## Al2Cu (space group Cmcm), (010) surface, 11.7 Å film
r²SCAN+D3(BJ)-ATM results
WF: 4.5 eV

## SnNiAg2 (100) surface (space group Pmn2_1, #31), slab thickness = 6.8 Å
PBEsol results
WF: 4.7 eV

## In (space group I4/mmm), (100) surface, 15.4 Å film
LDA results
WF: 4.1 eV
experiment: In (I4/mmm): work function 4.12 eV

## Nb2MoCN2 (space group P-6m2), (11-20) surface, 7.4 Å film
r²SCAN results
WF: 4.2 eV

## NiFe3 (010) surface (space group Cmmm, #65), slab thickness = 3.9 Å
PBEsol results
WF: 4.9 eV

## boron phosphide, slab model of the (110) surface, thickness of about 8 Å, with substitution of the outermost P by Sb
LDA results
WF: 4.4 eV

## TiMoTe4, sheet
HSE06 results
WF: 5.3 eV

## Ni2GeSi (space group Pmm2), (110) surface, 9.1 Å film
PBEsol results
WF: 4.6 eV

## CuO (space group P42/mmc), (101) surface, 7.6 Å film
BLYP results
WF: 5.3 eV
experiment: CuO (tenorite, C2/c): work function 5.3 eV

## gallium phosphide (0001) surface (space group R-3m, #166), slab thickness = 19.3 Å
LDA results
WF: 4.8 eV
experiment: GaP (F-43m): work function 4.7 eV

## 4H hexagonal silver (0001) surface, slab thickness = 4.7 Å
PBE results
WF: 4.4 eV
experiment: Ag (Fm-3m): work function 4.74 eV

## Sn2CdAu (10-10) surface (space group P-3m1, #164), slab thickness = 3.9 Å
PBEsol results
WF: 4.4 eV

## CrB-type ScSi (space group Cmcm), (001) surface, 12.7 Å film
optB88-vdW results
WF: 4.0 eV

## ordered Ga0.5In0.5N (10-10) surface (space group R-3m, #166), slab thickness = 5.4 Å
LDA results
WF: 4.8 eV

## Mo2WTa2 (010) surface (space group Fmmm, #69), slab thickness = 9.1 Å
PBE results
WF: 4.9 eV

## vanadium dioxide, slab model of the (001) surface, thickness of about 7 Å, with substitution of the outermost V by Mn
PBE results
WF: 4.8 eV

## Ti2VCN2 (space group P-3m1), (10-10) surface, 7.8 Å film
PBE results
remark: doubtful
WF: 3.8 eV

## manganese phosphide, slab model of the (001) surface, slab thickness of about 9 Å
PBE results
WF: 4.9 eV

## ordered Sn0.5Si0.5STe (space group Pm, #6), 2D form, 1-layer-thick film
PBE+D3(BJ) results
remark: doubtful
WF: 5.1 eV

## beta-manganese monoboride (001) surface, slab thickness = 4.1 Å
PBEsol results
remark: doubtful
WF: 5.0 eV

## AuNa2 (101) surface (space group I4/mcm, #140), slab thickness = 10.9 Å
LDA results
WF: 3.1 eV

## MoTiN2 (10-10) surface (space group P-3m1, #164), slab thickness = 7.4 Å
AM05 results
WF: 3.9 eV

## NbP (space group I41md), (110) surface, 3.5 Å film
PBEsol0 results
WF: 4.3 eV

## hcp cadmium (10-11) surface (space group P6_3/mmc, #194), slab thickness = 9.5 Å
PBE results
remark: doubtful: the cells may differ in a second way, such as a distortion that only some of them made, so their differences needn't come from the stated change
WF: 4.1 eV
experiment: Cd (P63/mmc): work function 4.08 eV